Formula; Symmetry; Case; Functional; Cell volume per atom [Å3/atom]; measured
PtPb4; Ccce; -; PET-OMat-S (machine-learned potential); 29.0; PtPb4 (P4/nbm): volume = 26.55 Å³/atom (diffraction)
Ge3Si5; Amm2, #38; uniaxial [010] strain of -2.4%; SevenNet-l3i5 (machine-learned potential); 21.3; -
A15 Nb3Si; -; under an applied pressure of 8 GPa; r2SCAN; 15.9; Nb3Si (Pm-3m) at ambient pressure: volume = 18.79 Å³/atom (diffraction)
BaCaVO4; I4mm, #107; (100)-plane biaxial strain: +3%; PET-OMat-S (machine-learned potential); 15.2; -
Hf3Cu; Pm-3m; -; PET-OMat-S (machine-learned potential); 19.5; -
SiGe; R-3m, #166; (0001)-plane biaxial strain: +0.75%; PW91; 22.4; -
Zr2AsO; R-3m, #166; under an applied pressure of 7.5 GPa; MACE-MPA-0 (machine-learned potential); 15.6; -
A-type Y2O3; P-3m1, #164; -; LDA; 12.8; Y2O3 (Ia-3): volume = 14.87 Å³/atom (diffraction)